Simulation summary

monoclinic CoCrP2 (space group P2_1/m, #11) by r2SCAN meta-GGA (remark: doubtful: it includes the strain energy of another functional's geometry) => formation enthalpy -0.5 eV/atom
BaTiO3 (space group C2/m), neutral O vacancy (site 2 of 3), 30-atom cell by DD-r2SCANH => computed width of the largest electronic gap close to EF 3.195 eV, computed HOMO-LUMO energy gap ΔEHL 2.960 eV [experimental value: undoped BaTiO3 (tetragonal, P4mm): band gap = 3.2 eV (approximate)]
tetragonal FeGeNi6 (space group P4/mmm, #123), neutral missing Ge atom, 32-atom cell by BEEF-vdW => DOS near EF (about ±0.4 eV) 0.851 states/eV per atom, spin polarisation in the vicinity of the Fermi level -42.59 %, total spin magnetic moment of the cell 22.71 μB, maximum site-projected spin moment 2.903 μB
monoclinic Al3Au2HfPtTiZr (space group Pm, #6) by LAK (remark: doubtful: it includes the strain energy of another functional's geometry) => formation enthalpy -0.8 eV/atom
orthorhombic CoGeTi (space group Pnma, #62) by DFT (PBEsol) => DOS near EF (about ±0.4 eV) 0.770 states/eV per atom
cubic Fe13Ge3 (space group Pm-3m, #221), W incorporated on the Fe sublattice (site 2 of 4), 1 in 26 by PBEsol+DMFT => largest long-lived d-shell local moment in the paramagnetic state 2.472 μB, instantaneous d-shell moment (maximum over sites) 2.686 μB
rhombohedral GaI6Tl2Y (space group R3, #146), neutral H interstitial, 30-atom cell by HSE06 hybrid DFT => computed width of the largest electronic gap close to EF 1.251 eV, computed HOMO-LUMO energy gap ΔEHL 1.213 eV, total spin magnetic moment of the cell 1 μB, maximum site-projected spin moment 0.317 μB
monoclinic CdHg2SeTe2 (space group Cm, #8), neutral Cd interstitial, 36-atom cell by DFT (PBEsol) => largest atomic shift in the host crystal 0.153 angstrom
β-GaS (space group P6_3/mmc, #194), I incorporated on the S sublattice, 1 in 16 by r2SCAN+D3(BJ) => computed width of the largest electronic gap close to EF 1.208 eV, computed HOMO-LUMO energy gap ΔEHL 0.000 eV [experimental value: undoped GaS (beta polytype, hexagonal, P63/mmc): band gap = 2.59 eV (77 K)]
tetragonal HfNi2Si2 (space group I4/mmm, #139), Au incorporated on the Hf sublattice, 1 in 5 by r2SCAN+SOC => DOS near EF (about ±0.4 eV) 0.501 states/eV per atom
tetragonal CLi2N2 (space group I4/mmm, #139) by DFT (PBEsol) => formation enthalpy -0.7 eV/atom
tetragonal AlMg4Pd(100) surface (space group I422, #97), 6.7 Å film by HSE06 hybrid DFT (remark: doubtful: it includes the strain energy of another functional's geometry) => surface energy γ 0.9 J m-2